Formula	Space group	System	expt.	Theory	Result
Re2W3Ta2Sc2	No. 107	-	-	r²SCAN+rVV10	heat of formation 0.02 eV atom⁻¹
NaTi3O2N2	R-3m	-	-	r²SCAN	ρ 4.71 g/cm^3; energy above the convex hull of competing phases 13 meV/atom; crystal binding energy relative to isolated atoms 6.14 eV atom⁻¹; electronic density of states at the Fermi level N(EF) 0.38 per eV per atom
AlRu2Ge(211) slab	No. 225	-	-	r²SCAN	surface formation energy 2.25 J/m^2
TaTlO3	No. 160	-	-	r²SCAN	net magnetization 0.00 μB per atom
AlCo2Sc	No. 225	-	-	r²SCAN	ρ 5.99 g/cm^3; energy above the convex hull of competing phases 4 meV/atom; crystal binding energy relative to isolated atoms 4.69 eV atom⁻¹; electronic density of states at the Fermi level N(EF) 0.30 per eV per atom
Ac2Pb2O7(110) slab	No. 227	against: TiO2	-	r²SCAN+rVV10	depth of the valence band maximum below the vacuum level in semilocal DFT 4.95 eV; CBM depth below vacuum (semi-local functional) 3.81 eV
W2ZrO8	No. 2	-	W2ZrO8 (P213): volume 17.44 Å³/atom (diffraction)	r²SCAN+rVV10	V/N 12.7 Å³/atom
SnHg2Ag2Zr15(211) slab	No. 84	-	-	r²SCAN+rVV10	surface formation energy 2.01 J/m^2
PbGe2O6	P-31m	-	-	r²SCAN	heat of formation -1.54 eV atom⁻¹
YLiGeSe4(201) slab	No. 62	-	-	r²SCAN+rVV10	surface formation energy 0.60 J/m^2
Mg2Sr7Sb2Te6	No. 164	-	-	r²SCAN+rVV10	G 24 GPa; Young's modulus 59 GPa
MoTa4CN4	No. 5	-	-	r²SCAN	net magnetization 0.00 μB per atom